| compound | space group | case | expt. | theory | computed smallest direct gap [eV] |
|---|---|---|---|---|---|
| Pb3Ti2SnO9 | Pm | +2.25% biaxial strain in the (001) plane | - | r²SCAN0 | 4.497 |
| tungsten(VI) dichloride dioxide | Pmc21 | - | WO2Cl2 (Cc): band gap 2.8 eV (UV-vis diffuse reflectance) | PBE0@PBE | 3.969 |